{"formula": "orthorhombic PdPtSe2", "sg": "Pmna, no. 53", "xc": "r²SCAN+rVV10", "magnetic moment per atom [μB/atom]": 0.00}
{"formula": "Rb2Pb3O7", "sg": "C2/m", "xc": "r²SCAN+rVV10", "magnetic moment per atom [μB/atom]": 0.00}
{"formula": "monoclinic LaCrC2", "sg": "Cc, no. 9", "xc": "r²SCAN", "magnetic moment per atom [μB/atom]": 0.00}
{"formula": "Zr2BS", "sg": "P63/mmc", "xc": "r²SCAN", "magnetic moment per atom [μB/atom]": 0.00}
{"formula": "orthorhombic TaON (tantalum oxynitride)", "sg": "Pnma, no. 62", "xc": "HSE", "magnetic moment per atom [μB/atom]": 0.00}
{"formula": "rhombohedral Lu2CO", "sg": "R-3m, no. 166", "xc": "r²SCAN", "magnetic moment per atom [μB/atom]": 0.00}
{"formula": "monoclinic HgCl (mercurous chloride)", "sg": "C2/c, no. 15", "xc": "r²SCAN+rVV10", "magnetic moment per atom [μB/atom]": 0.00}
{"formula": "rhombohedral YFeO3 (yttrium orthoferrite)", "sg": "R3c, no. 161", "xc": "r²SCAN+U", "magnetic moment per atom [μB/atom]": 0.00}
{"formula": "Tl3(CO3)Cl", "sg": "P63/mmc", "xc": "r²SCAN+rVV10", "magnetic moment per atom [μB/atom]": 0.00}
{"formula": "cubic Zr2CoSb2", "sg": "Pn-3m, no. 224", "xc": "r²SCAN", "magnetic moment per atom [μB/atom]": 0.00}
{"formula": "hexagonal GdAg4In", "sg": "P6_3mc, no. 186", "xc": "r²SCAN", "magnetic moment per atom [μB/atom]": 0.00}
{"formula": "Tl3AsS4", "sg": "I-43m", "xc": "GGA-PBE", "magnetic moment per atom [μB/atom]": 0.00}
{"formula": "tetragonal Mg5Ag9Ga6", "sg": "I-4, no. 82", "xc": "GGA-PBE", "magnetic moment per atom [μB/atom]": 0.00}
{"formula": "triclinic NaVWO6", "sg": "P-1, no. 2", "xc": "r²SCAN", "magnetic moment per atom [μB/atom]": 0.00}
{"formula": "RbNiSnO4", "sg": "C2/m", "xc": "r²SCAN", "magnetic moment per atom [μB/atom]": 0.00}
{"formula": "rhombohedral La2Ni2Zn15", "sg": "R-3m, no. 166", "xc": "r²SCAN", "magnetic moment per atom [μB/atom]": 0.00}
{"formula": "cubic Cu3N (copper nitride)", "sg": "Pm-3m, no. 221", "xc": "r²SCAN", "magnetic moment per atom [μB/atom]": 0.00}
{"formula": "tetragonal GeSiO4", "sg": "I-4, no. 82", "xc": "GGA-PBE", "magnetic moment per atom [μB/atom]": 0.00}
{"formula": "monoclinic Mg2NiMn3O8", "sg": "C2/m, no. 12", "xc": "r²SCAN", "magnetic moment per atom [μB/atom]": 0.21}
{"formula": "MgMnSe2", "sg": "I-42d", "xc": "DFT-LDA", "magnetic moment per atom [μB/atom]": 0.00}
{"formula": "TlPO3", "sg": "P-421c", "xc": "r²SCAN+rVV10", "magnetic moment per atom [μB/atom]": 0.00}
{"formula": "monoclinic Ca2FeMoO6", "sg": "P2_1/c, no. 14", "experiment": "saturation moment per atom = 0.37 μB (monoclinic double perovskite, ceramic, SQUID magnetometry)", "xc": "r²SCAN+U", "magnetic moment per atom [μB/atom]": 0.00}
{"formula": "trigonal AlSBr", "sg": "P3m1, no. 156", "xc": "r²SCAN+rVV10", "magnetic moment per atom [μB/atom]": 0.00}
{"formula": "rhombohedral MnUO4 (manganese uranate)", "sg": "R-3m, no. 166", "xc": "r²SCAN+rVV10", "magnetic moment per atom [μB/atom]": 0.00}
{"formula": "tetragonal Sr7Fe2O11", "sg": "I4/mmm, no. 139", "xc": "r²SCAN", "remark": "the magnetic order is undecided", "magnetic moment per atom [μB/atom]": 0.39}
{"formula": "cubic Ba2MgMnO6", "sg": "Fm-3m, no. 225", "xc": "GGA-PBE", "magnetic moment per atom [μB/atom]": 0.10}
{"formula": "cubic CaAl2Se4", "sg": "Fd-3m, no. 227", "xc": "r²SCAN", "magnetic moment per atom [μB/atom]": 0.00}
{"formula": "Mg3Si2S7", "sg": "P1", "xc": "HSEsol", "magnetic moment per atom [μB/atom]": 0.00}
{"formula": "Cr3O8", "sg": "P-1", "xc": "PBE+U", "remark": "the magnetic order is undecided", "magnetic moment per atom [μB/atom]": 0.00}
{"formula": "RbAgSe", "sg": "P-6m2", "xc": "r²SCAN+rVV10", "magnetic moment per atom [μB/atom]": 0.00}
{"formula": "Cs2LiCrI6", "sg": "P-3m1", "xc": "r²SCAN+rVV10", "magnetic moment per atom [μB/atom]": 0.00}
{"formula": "tetragonal Cu5AlS4", "sg": "P-42m, no. 111", "xc": "r²SCAN", "magnetic moment per atom [μB/atom]": 0.00}